Simulation summary

We ran GGA-PBEsol on monoclinic BiSnPd₂In in C2/m and found that its formation energy is -0.37 eV atom⁻¹. We ran GGA-PBEsol on a neutral sodium-site vacancy in monoclinic sodium permanganate in P2₁/c (supercell size: 24 atoms, reference: pure elements) and found that its defect formation energy is 5.37 eV. When a (1 1 0) slab of orthorhombic PtSrO₃ in Cmcm (t_film = 6.1 Å) is calculated with r²SCAN (remark: doubtful: the gap is so narrow that the bands may be crossed or inverted), the calculated energy gap is 0.04 eV. We ran HSE on Te substituting for Al in AgAlS2 in P3m1 (25% Te) and found that its calculated largest eigenvalue gap in the neighborhood of the Fermi level is 0.733 eV and its calculated E_gap (HOMO-LUMO) is 0.000 eV. Measurements on undoped AgAlS2 (I-42d) find a band gap of 3.13 eV (single crystal, room-temperature gap). When tetragonal Ga₃CuLa in I4mm is calculated with MACE-MPA-0 (machine-learned potential), the volume is 19.6 Å3/atom. Experimentally, it has a volume of 19.17 Å³/atom (293 K, diffraction). When monoclinic GaInS₂ in C2/c is calculated with GGA-PBEsol, the compression modulus is 23 GPa. We ran DFT-LDA on a (10-11) slab of rhombohedral Sn₄CuNi₂ in R-3m (t_film = 3.6 Å) and found that its surface formation energy is 1.12 J/m^2. When orthorhombic Zn₄MgSe₄Te in Imm2 is calculated with PET-OMat-S (machine-learned potential) (remark: without LO-TO splitting), the maximum zone-center phonon frequency (no LO-TO splitting) is 312 1/cm. When a germanium-on-arsenic substitution in orthorhombic Ga₃InAs₂Sb₂ in Cmm2 (25% Ge substitution) is calculated with r²SCAN, the lattice parameter a is 8.468 Å, the lattice constant b is 8.517 Å, the c is 6.023 Å, the average nearest-neighbor distance at the 4-coordinate dopant site is 2.497 Å and the relative change in volume per atom is -0.162 %. We ran DFT-LDA on a silver-on-tin substitution in hexagonal SnNi₃ in P6₃/mmc (1/6 substitution) (remark: doubtful: it includes the strain energy of another functional's geometry) and found that its ΔE_sub is 1.70 eV. We ran r2SCAN-L on A15 PtNb₃ and found that its density of states within about 0.4 eV of the Fermi energy is 1.135 states/eV per atom. When a platinum-on-molybdenum substitution (site 2 of 2) in hexagonal molybdenum mononitride in P6₃/mmc (1/16 substitution) is calculated with PET-OMat-S (machine-learned potential) (remark: doubtful), the ΔE_sub is 4.26 eV. We ran PET-MAD-S 1.6 (machine-learned potential) on a (11-20) slab of rhombohedral In₂IrBa in R3m (t_film = 9.3 Å) and found that its surface formation energy is 0.71 J/m^2. When a (1 1 0) slab of tetragonal Zn₄NiZr₅ in P4/mmm (t_film = 9.2 Å) is calculated with r2SCAN+rVV10, the density of states within about 0.2 eV of the Fermi energy is 0.938 states/eV per atom. We ran MVS on a (0 1 0) slab of monoclinic AuAgS₂ in C2/m (t_film = 3.6 Å) and found that its calculated energy gap is 0.00 eV. We ran r²SCAN on a (1 0 0) slab of tetragonal NiRb₂Cl₅ in I4mm (t_film = 14.1 Å) and found that its maximum spin magnetic moment on a single atom is 0.866 Bohr magnetons. We ran GGA-PBEsol on a neutral nickel-site vacancy in orthorhombic NiRhMo₂ in Pmmm (32 atoms/cell) and found that its density of states within about 0.4 eV of the Fermi energy is 0.780 states/eV per atom. We ran r2SCAN-L on a bismuth-on-tungsten substitution (site 2 of 2) in orthorhombic MoW₂NbS₈ in Pmm2 (1/4 substitution) and found that its density of states within about 0.4 eV of the Fermi energy is 0.418 states/eV per atom. When NbCoC2 in P4/mmm is calculated with PET-OMat-S (machine-learned potential), the Debye temperature from elastic constants is 672.0 K. When trigonal Al₃Ga₂ScN₆ in P3m1 is calculated with r²SCAN, the lattice parameter a is 3.190 Å and the c is 15.48 Å. We ran r²SCAN on TiNi2Si3 in I4/mmm and found that its density of states within about 0.4 eV of the Fermi energy is 0.433 states/eV per atom. We ran r2SCAN+SOC on La2Zn6Ge3 in P-62m and found that its density of states within about 0.4 eV of the Fermi energy is 0.151 states/eV per atom. When Zr substituting for W (15-fold site) in W5Si3 in C2/c (1 in 20) is calculated with r2SCAN+SOC (remark: doubtful: it includes the strain energy of another functional's geometry), the ΔE_sub is -1.25 eV. We ran HSE12 on a neutral S vacancy (site 3 of 4) in a sheet of Hf2ZrS4Se2 (27-atom cell) and found that its calculated largest eigenvalue gap in the neighborhood of the Fermi level is 1.603 eV and its maximum spin magnetic moment on a single atom is 0.191 Bohr magnetons. When a (0 1 0) slab of monoclinic CuRuO₄ in P2₁/c (t_film = 8.7 Å) is calculated with HSE, the calculated energy gap is 0.00 eV. When a (11-20) slab of rhombohedral Cd₄NaAs₃ in R-3m (t_film = 11.1 Å) is calculated with r2SCAN+D3(BJ), the density of states within about 0.2 eV of the Fermi energy is 0.053 states/eV per atom. When tetragonal Al₆AuBa in P4/mmm is calculated with r²SCAN, the lattice parameter a is 4.457 Å and the c is 8.531 Å. We ran GAM on a neutral selenium-site vacancy (next to 3 Cd and 1 Mg) in monoclinic Cd₂Mg₂Se₃Te in Cm (supercell size: 32 atoms, reference: pure elements) (remark: doubtful: it includes the strain energy of another functional's geometry) and found that its defect formation energy is 2.29 eV. When a (1 0 0) slab of monoclinic In₂ZnAg₄ in C2/m (t_film = 11.9 Å) is calculated with WC (remark: doubtful: it includes the strain energy of another functional's geometry), the surface formation energy is 0.82 J/m^2. When a bismuth-on-tellurium substitution in monoclinic AuSbTe in C2/c (1/12 substitution) is calculated with r²SCAN, the calculated largest eigenvalue gap in the neighborhood of the Fermi level is 0.240 eV and the calculated E_gap (HOMO-LUMO) is 0.000 eV. We ran HSE12s on a two-dimensional (2D) nanosheet of monoclinic Mo₂NbS₂Se₄ in Cm (2 monolayers) and found that its vacuum work function is 5.87 eV. We ran HSE on WIr in Cmmm and found that its calculated energy gap is 0.00 eV.